Computed values

- Cu3AgO2 (#166), under 4 GPa: B3LYP calculated bandgap 2.27 eV
- AlScN2 (#123): r2SCAN meta-GGA calculated minimum direct band gap 1.161 eV
- ZnMg5O6 (#65), under 7.5 GPa: DFT (PBEsol) static dielectric constant κ 10.2
- In2Zn3S6 (#156): r2SCAN+D4 average volume per atom 21.3 Å³/atom [lab value: volume 22.29 Å³/atom (diffraction)]
- Sn2HfGeSi2N8 (Cm): DFT (PBEsol) calculated minimum direct band gap 1.089 eV
- AlIn3Sb2P2 (#38): PET-OMat-S+D3(BJ) (machine-learned potential) (remark: without LO-TO splitting) top zone-centre optical mode 363 1/cm
- SrPbTiSnO6 (Pmm2), -1.5% biaxial strain in the (001) plane: MACE-MPA-0 (machine-learned potential) average volume per atom 13.3 Å³/atom
- t-Se, ε = -2.25% along [11-20], all other strain components zero: revPBE+D3 (remark: without LO-TO splitting) top zone-centre optical mode 212 1/cm [lab value: unstrained Se (trigonal, P3121): highest zone-centre phonon 237 cm⁻¹ (A1 mode, Raman scattering)]
- AlYN2 (#166): DFT (PBEsol) average electron effective mass 0.31 m₀
- Hf2SrBaO6 (#25), under 3 GPa: HSE06@PBE calculated bandgap 5.50 eV
- In3Lu (#221): DFT (PBE) incompressibility 56 GPa
- LaLi3PAs (#156): r2SCAN meta-GGA formation energy from the elements -1.17 eV atom⁻¹
- NbZrHfN3 (#164), -2% strain applied along the [11-20] axis: DFT (PBE) unit-cell parameter c 15.77 Å, crystal density 9.809 g/cm3, average nearest-neighbor distance 2.232 Å, shortest Zr–neighbor distance in the first coordination shell 2.270 Å, distance from Zr to its farthest first-shell neighbor 2.307 Å, average transverse strain 0.621 %
- Al2CuNi (#160): PET-OMat-S (machine-learned potential) G_Hill 44.75 GPa, VRH-averaged elastic modulus E 119.2 GPa, C11 163.2 GPa, C12 96.07 GPa, C13 77.18 GPa, C33 250.1 GPa
- K4NiFe2O6 (C2/m): PBE+U average volume per atom 17.5 Å³/atom
- ZnMgO2 (#166), ε = -2.25% along [0001], all other strain components zero: DFT (PBEsol) strain energy 5.103 meV atom⁻¹, axial stress under uniaxial loading (tensile positive) -7.425 GPa